Simulation summary

Formula & Symmetry & Theory & Remark & Result & measured \\
\hline
Si$_2$ON$_2$ & Cmc2$_1$, no. 36 & MS2 & - & atomic volume 11.8 Å³ per atom & volume 11.70 Å³/atom (diffraction) \\
α-Li$_2$IrO$_3$ & - & r2SCANh & - & atomic volume 8.8 Å³ per atom & - \\
alpha-NbO$_2$ & - & DFT-r2SCAN & - & E$_f$ -2.80 eV atom⁻¹ & formation enthalpy -799.3 kJ/mol (298 K) \\
D024 TiPd$_3$ & - & r2SCAN-L & - & cell parameter a 5.541 Å; cell length c 9.051 Å & a = 5.48, c = 8.96 Å (D0_24) \\
spinel CdIn$_2$O$_4$ & - & DFT-r2SCAN & - & theoretical band gap 1.53 eV & - \\
rhodochrosite (MnCO3) & R-3c & r2SCAN, Reuss's bound, as under hydrostatic pressure & - & incompressibility 105 GPa & bulk modulus 107 GPa (calcite structure, powder, 300 K, high-pressure energy-dispersive XRD) \\
CePt$_2$ & Fd$\bar{3}$m, no. 227 & rev-vdW-DF2 & in its own antiferromagnetic order & net magnetic moment μ 0.00 μ_B/atom & - \\
WTe$_2$ & Pmn2$_1$, no. 31 & BEEF-vdW & - & atomic volume 27.9 Å³ per atom & - \\